Calculated properties

When Mo3Ti3Ge2Si(10-10) surface (#189) (6.0 Å thick film) is calculated with r2SCAN+SOC, the calculated energy band gap is 0.00 eV. When a (110) surface slab of In3Pd2Ca2 (≈8-Å-thick layer with the outermost Ca substituted by Sr, indices in the ordered crystal's lattice basis) is calculated with HSE06 hybrid DFT, the calculated energy band gap is 0.00 eV. We ran HISS+SOC on BaAsF(001) surface (#63) (6.5 Å thick film) and found that its calculated energy band gap is 0.43 eV. We ran HSEsol on the (10-10) surface of BaZrO3 (R-3c) (3.4 Å film) and found that its calculated energy band gap is 4.99 eV. In experiments on bulk BaZrO3 (perovskite, Pm-3m), the band gap is 5.0 eV (powder, optical spectroscopy). When bialkali antimonide CsK2Sb(110) surface (9.1 Å thick film) is calculated with SCAN+rVV10, the calculated energy band gap is 0.38 eV. Experimentally, CsK2Sb (cubic, AlCu2Mn type, Fm-3m) has a band gap of 1.0 eV (p-type). We ran r2SCAN+D4 on CaCs2Cl2I2(100) surface (#139) (13.5 Å thick film) and found that its calculated energy band gap is 4.51 eV. When scandium monosulphide(10-10) surface (#194) (6.1 Å thick film) is calculated with HISS, the calculated energy band gap is 0.00 eV. When bulk ScS (Fm-3m) is measured, the band gap is 0 eV (a metal, no gap). We ran HSE06 hybrid DFT on the (010) surface of HfMoSb4 (Cm) (9.0 Å film) and found that its calculated energy band gap is 0.00 eV. When Os2ErSi2 (#139) is calculated with HSE06 hybrid DFT, the calculated energy band gap is 0.00 eV. We ran r2SCAN meta-GGA on the (10-10) surface of MnCuGa (P-62m) (8.1 Å film) and found that its calculated energy band gap is 0.00 eV. When dipotassium pentaselenide(010) surface (#12) (12.4 Å thick film) is calculated with HSE06 hybrid DFT, the calculated energy band gap is 1.59 eV. When ULi3O4(100) surface (#139) (8.9 Å thick film) is calculated with HSE06 hybrid DFT (remark: doubtful: the result may owe much to the strain of another method's geometry), the calculated energy band gap is 2.02 eV. When ordered Hg0.25Zn0.75Se(11-20) surface (#156) (4.1 Å thick film) is calculated with HISS, the calculated energy band gap is 3.52 eV. When BaCdCr2O8 (I-4m2) is calculated with DD-RSH-CAM, the calculated energy band gap is 5.42 eV. We ran r2SCAN meta-GGA on CoLaGe3(100) surface (#107) (6.5 Å thick film) and found that its calculated energy band gap is 0.00 eV. In the lab, bulk CoLaGe3 (I4mm) shows a band gap of 0 eV (a metal, no gap). When CdRb2O2 (#60) is calculated with r2SCAN meta-GGA, the calculated energy band gap is 1.80 eV. We ran HSE06 hybrid DFT on VRbBr3(10-10) surface (#194) (12.7 Å thick film) and found that its calculated energy band gap is 3.34 eV. When a (100) surface slab of AlAgZr (thickness ≈ 11 Å, Zn substituted for the outermost Ag) is calculated with HISS, the calculated energy band gap is 0.00 eV. We ran HSE06 hybrid DFT on Ni2CuAl4 (Cm) and found that its calculated energy band gap is 0.00 eV. We ran HSE06 hybrid DFT on ZnCd3Ge2Pb2As8 (C2) and found that its calculated energy band gap is 0.00 eV. When a (101) surface slab of YMg5 (approximately 13 Å in thickness, {301}-oriented with respect to the parent tetragonal axes) is calculated with HSE06 hybrid DFT, the calculated energy band gap is 0.00 eV. When Zr2S3 (#148) is calculated with r2SCAN+SOC, the calculated energy band gap is 0.00 eV. When CuAg5(110) surface (#123) (4.0 Å thick film) is calculated with HSE06 hybrid DFT, the calculated energy band gap is 0.00 eV. We ran HSE06 hybrid DFT on the (100) surface of YFePdSi2 (I-4m2) (7.9 Å film) and found that its calculated energy band gap is 0.00 eV.